Calculated properties

crystal	symmetry	system	method	result	experimental value
ZnTi₃B₄	No. 47	-	PBEsol	electronic density of states near the Fermi level (within about 0.2 eV) 0.188 states/eV per atom; arithmetic mean of the Voigt and Reuss shear moduli 185.2 GPa; VRH Young's modulus 427.2 GPa; Poisson's ratio ν_H in the Hill approximation 0.153; v_L (polycrystal) 9.265 km s⁻¹; polycrystalline transverse sound velocity 5.929 km s⁻¹	-
hexagonal germanium dioxide	-	+1.5% biaxial strain in the (0001) plane	SG4	atomic volume 14.1 A^3/atom	unstrained GeO2 (P3121): volume 13.54 Å³/atom (298 K, diffraction)
Al₃Fe₂Mn	No. 123	at 12 GPa	rev-vdW-DF2	electronic density of states near the Fermi level (within about 0.2 eV) 0.956 states/eV per atom; spin polarization P close to the Fermi level -61.75 %; largest on-site spin moment 1.979 μB	-
TaRb₂FrO₄	No. 121	-1% biaxial strain in the (001) plane	r2SCAN+D3(BJ)-ATM	lowest q = 0 optical phonon frequency ν_opt (minus sign if imaginary) -28.82 cm-1; relative permittivity ε_r (electronic contribution, averaged over directions) 2.747; directionally averaged long-wavelength refractive index 1.657; Δn (n_e − n_o) -0.008	-